PBEsol gives the InScZnO4(11-20) surface in #160 (8.5 Å film) a surface energy of 1.12 J/m2.
PW91 gives a neutral Ir vacancy in TiIrO4 in Cmmm (24-atom cell, from the pure elements) (remark: doubtful: it includes the strain energy of another functional's geometry) a defect formation energy of 3.17 eV.
GLLB-SC gives neutral O_i in InAlN2 in #156 (36-atom cell) a computed widest gap near the Fermi level of 2.218 eV and a computed gap between filled and empty levels of 2.218 eV. When Al0.5In0.5N (alloy, wurtzite, P63mc) is measured, the optical gap is 2.56 eV (film, sputtered on sapphire, degenerate n-type 10^20-10^21 cm-3, Burstein-Moss shifted).
PBE predicts that the FeBC(10-10) surface in #186 (7.1 Å film) (remark: doubtful: the cells may differ in a second way, such as a distortion that only some of them made, so their differences needn't come from the stated change) has a density of states within about 0.2 eV of the Fermi level of 0.549 states/eV per atom, a spin polarisation near the Fermi level of -43.30 % and a largest spin moment on one atom of 2.623 μB.
PBE gives a nanosheet of Pb2SeS an ionization energy of 4.48 eV.
vdW-DF-cx predicts that TiRuGe in #129 has a density of states within about 0.4 eV of the Fermi level of 0.548 states/eV per atom.
LDA gives a neutral Ir vacancy in L10 VIr in P4/mmm (under +0.75% of biaxial strain in the (001) plane, 32-atom cell, Ir-rich) (remark: doubtful: it includes the strain energy of another functional's geometry) a defect formation energy of 3.84 eV.
LDA gives the In2GaSbAs2(11-20) surface in #156 (6.6 Å film) an ionization energy of 5.04 eV.
HSEsol gives the Cd2HgSeTe2(11-20) surface in #156 (9.0 Å film) a computed smallest direct gap of 1.798 eV.
WC predicts that Cu3RhCo2Al6 in Cmmm (remark: doubtful) has a largest spin moment on one atom of 0.002 μB.
PBEsol predicts that Ge3Si in #156 has a lattice constant a of 3.959 Å and a lattice constant c of 6.530 Å.
HSE06 predicts that a nanosheet of Sb3AsN4 has a computed band gap of 2.53 eV.
LDA predicts that the (101) surface of FeCu4Al5 in P4/mmm (11.5 Å film) (remark: doubtful) has a density of states within about 0.2 eV of the Fermi level of 0.397 states/eV per atom.
PBE+D3(BJ) gives the (100) surface of SnSiO4 in Pmn21 (4.4 Å film) (remark: doubtful: the gap is so narrow that the bands may be crossed or inverted) a computed band gap of 0.08 eV.
rSCAN gives B20-type MnGe a net moment of 1.09 μB/atom. When it is measured, the saturation moment per atom is 1 μB (cubic B20 (FeSi type), ceramic, high-field magnetisation).
PBEsol gives the alpha-quartz SiO2(0001) surface in #154 (10.9 Å film) a computed band gap of 3.71 eV. In experiments on bulk SiO2 (quartz, P3121), the band gap is 9.0 eV (approximate).